Calculated properties

[CHGNet 0.3.0 (machine-learned potential)] TaVNb2S8, nanosheet, in-plane strain: +2.4%, biaxial: strain energy = 6.492 meV atom⁻¹, mean in-plane 2D stress (positive = tensile) = 1.323 N/m
[DFT (PBE)] NiSb2 (Pnnm), +2.4% biaxial strain in the (001) plane: DOS near E_F (about ±0.2 eV) = 0.486 states/eV per atom, average in-plane stress (σ_xx + σ_yy)/2 (tensile > 0) = 2.974 GPa
[Stillinger-Weber (force field)] Hg3SSeTe (P3m1): volume per atom = 28.7 Å^3/atom
[DFT (PBE)] CaMg2Sb2 (No. 164), -0.5% uniaxial deformation along [11-20]: low-frequency dielectric constant = 17.5
[DFT-LDA] HfTi3Si4 (Pm), Pm order with 30% unlike pairs: DOS near E_F (about ±0.4 eV) = 0.398 states/eV per atom
[DFT (PBEsol)] Ta3Ge (No. 223), same cell size and shape as Ta3Sn: computed band gap = 0.00 eV [experiment: unstrained Ta3Ge (A15 (Cr3Si type), Pm-3n): band gap 0 eV (a metal, no gap)]
[DFT-LDA] GeSi2O6 (No. 21): volume per atom = 14.4 Å^3/atom
[r2SCAN meta-GGA] La2TiNiO6 (No. 123) (remark: doubtful): maximum atom-resolved spin moment = 1.575 Bohr magnetons [experiment: La2TiNiO6 (P21/c): ordered moment 2.05 μB (for Ni, 1.5 K, neutron powder diffraction)]